Zr2As3PS12 (Pm) (+1.5% shear strain between [001] and [010]) was studied in DFT-PBE (remark: doubtful), where its mean electronic dielectric constant ε_∞ equals 7.034 and its polarization-averaged long-wavelength refractive index equals 2.652.
Within DFT-PBEsol, cubic perovskite cesium tin iodide is found to have a volume of 45.8 Å³ per atom. In the lab, CsSnI3 (Pnma) shows a volume of 43.59 Å³/atom (300 K, diffraction).
NiAs-type scandium monotelluride (biaxially strained by +2% in the (0001) plane) was studied in DFT-PBEsol, where its out-of-plane strain normal to (0001) equals -2.318 %.
ZnSn3O4 (Pmm2, no. 25) was studied in DFT (r2SCAN), where its electron effective mass equals 0.47 mₑ.
Hf4C3N (Pm-3m, no. 221) was studied in DFT (r2SCAN), where its mean density of states in a window of roughly ±0.2 eV centred on E_F equals 0.160 states/eV per atom.
Within BLYP, Co2Pt3PdSi3 (Amm2, no. 38) is found to have an E_f of -0.29 eV per atom.
MnAgBr2 (R3m, no. 160) was studied in DFT-PBE, where its net spin moment equals 1.05 μ_B/atom.
NbSi3C4 (P3m1, no. 156) was studied in vdW-DF2 (remark: doubtful: it includes the strain energy of another functional's geometry), where its E_f equals -0.07 eV per atom.
Within DFT-PBEsol, GeVCSn (P3m1, no. 156) is found to have a mean density of states in a window of roughly ±0.2 eV centred on E_F of 0.632 states/eV per atom, a ⟨v_F⟩ of 2.834 10⁵ m/s and a maximum local spin moment of 1.100 Bohr magnetons.
GeBiSbTe4 (R3m) was studied in DFT (LDA), where its modulus of rigidity (Hill average) equals 26.64 GPa, its Hill-averaged Young's modulus equals 65.94 GPa, its elastic constant C11 equals 85.55 GPa, its elastic constant C12 equals 22.74 GPa, its elastic constant C13 equals 28.35 GPa and its elastic constant C33 equals 53.75 GPa.
In3Ga2Al2P7 (R3m, no. 160) (biaxially strained by -1.2% in the (10-10) plane) was studied in PET-OMat-S (machine-learned potential), where its volume equals 22.8 Å³ per atom.
ordered SnS1.5Se0.5 (Cm, no. 8) was studied in PBE+D3(BJ), where its calculated band gap E_g equals 0.63 eV.
In4GaSb5 (Imm2) was studied in DFT-PBEsol, where its volume equals 33.4 Å³ per atom.
Within PBE+D3(BJ), ordered Mg0.5Zn0.5O (P3m1, no. 156) is found to have a volume of 12.2 Å³ per atom.
Within DFT (r2SCAN), cubic cesium lead bromide (+1.5% [110] uniaxial strain) is found to have a hole eff. mass (directional harmonic avg.) of 0.177 mₑ, an energy relative to the unstrained structure of 0.440 meV/atom and a uniaxial stress σ (positive in tension) of 0.249 GPa. Experimentally, unstrained CsPbBr3 (Pnma) has a hole mass of 0.26 m_e (angle-resolved photoelectron spectroscopy).
In4Se3S (P3m1) was studied in PBE0@PBE, where its calculated band gap E_g equals 1.69 eV.
In4SeS3 (P3m1) was studied in HSE06@PBE, where its calculated band gap E_g equals 1.35 eV.
Within HSE06@PBE, RbAu3Se2 (P-3m1, no. 164) (-0.75% [0001] uniaxial strain) is found to have a calculated band gap E_g of 2.32 eV.
Within DFT (r2SCAN), Ga3P2Sb (I-4m2, no. 119) is found to have a bulk modulus B_0 of 75 GPa.
Within DFT-PBEsol, Ga2AlN3 (P6_3mc, no. 186) is found to have a lattice parameter a of 3.158 Å, a c-axis length of 15.38 Å, a calculated density of 5.213 g/cc, a mean nearest-neighbor separation of 1.919 Å, a shortest bond length from Al to its first coordination sphere of 1.897 Å and a maximum distance from Al to its first-shell neighbors of 1.912 Å.
Within DFT-PBEsol, IrCoNi2Si4 (Pm) (+2.4% biaxial strain in the (001) plane) is found to have a volume of 12.7 Å³ per atom.
ordered Na0.5Li0.5H (P4/mmm, no. 123) (biaxially strained by -1% in the (001) plane) was studied in DFT-PBE (remark: doubtful), where its electron effective mass equals 0.47 mₑ.
LaYSc2O6 (P-3m1, no. 164) ((0001) in-plane biaxial strain of -1.5%, no out-of-plane cell relaxation) was studied in RPBE, where its calculated smallest direct gap equals 3.347 eV.
In2Ga2AlP5 (R3m) was studied in DFT-PBEsol, where its electron effective mass equals 0.10 mₑ.